Computed values

crystal  symmetry  system  theory  atomic volume [A^3/atom]  measured
monoclinic Cd2HgSe3  Cm, no. 8  -  HSE  29.2  -
monoclinic LaSn  P2_1/m, no. 11  -  HISS  31.9  -
cubic Cs2SrCdCl6  Fm-3m, no. 225  -0.8% isotropic strain within the (110) plane  r2SCAN+D4  31.9  -
monoclinic ordered PtSi0.5Ge1.5  Pm, no. 6  -  r²SCAN  17.3  -
tetragonal ordered Li0.25Na0.75I  I-42m, no. 121  -  r2SCAN+rVV10  40.2  -
hexagonal Au3Ag  P-6m2, no. 187  -  WC  17.0  -
CaGeTe2  R-3m  -  LDA  27.8  -
monoclinic SrPdO3  C2/m, no. 12  +2% isotropic strain within the (010) plane  GGA-PBEsol  13.7  -
Lu4N2Te2Se  C2/m  -  r²SCAN  23.4  -
Sc6In4GaSn  I4/mmm  -  PET-MAD-S 1.6 (machine-learned potential)  21.6  -
SrNiSi2  R3m  -  HSE  19.3  -
rhombohedral ordered MgSe0.5Te0.5  R-3m, no. 166  -  r²SCAN  23.3  -
tetragonal NbNi  P4/mmm, no. 123  -  LDA  13.4  -
triclinic ZnGaAlSeTe3  P1, no. 1  -  SevenNet-l3i5 (machine-learned potential)  30.3  -
CsCl-type VFe  -  -  GGA-PBEsol  11.4  volume = 12.32 Å³/atom (diffraction)
Ga5P4Sb  I-4m2  -  PET-OMat-S (machine-learned potential)  22.5  -
vacancy-ordered double perovskite Cs2TiCl6  -  -  WC  29.5  volume = 29.64 Å³/atom (diffraction)
monoclinic Rb2LaYTe4  P2/m, no. 10  -  r2SCAN+D3(BJ)-ATM  38.8  -
tetragonal W2IrRu  P4/mmm, no. 123  -  GGA-PBEsol  14.6  -
tetragonal EuFCl  P4/nmm, no. 129  -  GGA-PBEsol  18.6  -
tetragonal Mn2B  I4/mcm, no. 140  -  MS0  8.4  volume = 9.29 Å³/atom (diffraction)
rhombohedral PdCu  R-3m, no. 166  -  MS-B86bl  13.1  PdCu (Pm-3m): volume = 13.34 Å³/atom (diffraction)
rhombohedral Sc2S3  R-3c, no. 167  -  r2SCAN+D3(BJ)-ATM  20.9  -
tetragonal AgSO4  I-4, no. 82  -  HSE  14.4  -